Calculated properties

| crystal | symmetry | system | method | remark | result | experiment |
|---|---|---|---|---|---|---|
| TaGe₂Sb(112̄0) slab | R3m | 3.7 Å film | PW91 | doubtful: it includes the strain energy of another functional's geometry | surface energy 0.67 J/m² | - |
| InTe | C2/m | - | SevenNet-0 (machine-learned potential) | doubtful: it relaxed to a cell whose proportions differ from the given one's by over 8% | mean atomic volume 31.1 A^3/atom | InTe (Fm-3m): volume 29.22 Å³/atom (diffraction) |